AlAgTi (#156) by EAM (force field) (remark: without LO-TO splitting) => highest zone-center phonon 244 cm-1
BaGa2H2 (P-3m1) by optB88-vdW => density of states within about 0.2 eV of the Fermi level 0.057 states/eV per atom
Al2GaSc2N5 (#12) by DFT (PBE) => electron effective mass 0.47 m_e
NiTaSi2 (#139), P = 2.5 GPa by DFT-LDA => density of states within about 0.2 eV of the Fermi level 0.734 states/eV per atom, mean Fermi velocity 3.052 10⁵ m/s
monoclinic gallium sesquiselenide, -2.25% equibiaxial strain in (001), other strain components zero by DFT (PBEsol) => mean distance to the nearest neighbour 2.389 Å, shortest distance from Se to its first shell of neighbours 2.346 Å, longest distance from Se to its first shell of neighbours 2.462 Å
elemental tantalum (Ta) (#229), P = 2 GPa by DFT (PBE) => density of states within about 0.2 eV of the Fermi level 1.337 states/eV per atom, mean Fermi velocity 5.944 10⁵ m/s, shear modulus (Hill average) 70.57 GPa, Young's modulus (Hill average) 189.9 GPa, elastic constant C11 282.4 GPa, elastic constant C12 165.8 GPa [observed: Ta (bcc, Im-3m) at ambient pressure: shear modulus 69.2 GPa, Young's modulus 185 GPa (293 K), C11 267 GPa, C12 157 GPa]
Pd5La (#191) by r2SCAN+rVV10 => density of states within about 0.2 eV of the Fermi level 0.797 states/eV per atom, shear modulus (Hill average) 49.24 GPa, Young's modulus (Hill average) 132.9 GPa, elastic constant C11 208.3 GPa, elastic constant C12 119.9 GPa, elastic constant C13 109.6 GPa
Zn4MgO5 (#44), +2.4% [010] uniaxial strain, lateral dimensions fixed by DFT (PBEsol) => energy relative to the unstrained cell 4.156 meV/atom, uniaxial stress, positive in tension 4.943 GPa
SnSi3 (#115), (110)-plane biaxial strain: -1% by GW (G₀W₀@PBE) => calculated band gap 0.6 eV
Sc2InAlO6 (P-6m2) by TPSS (remark: doubtful: it includes the strain energy of another functional's geometry) => formation energy -2.9 eV/atom
Hf3Zr4C2N5 (I4mm) by PET-MAD-S 1.6 (machine-learned potential) => bulk modulus 211 GPa
MnTiO3-II by DFT-LDA (remark: not the ground state) => largest spin moment on one atom 4.274 μB [observed: ordered moment 3.9 μB (for Mn, 2 K, neutron diffraction)]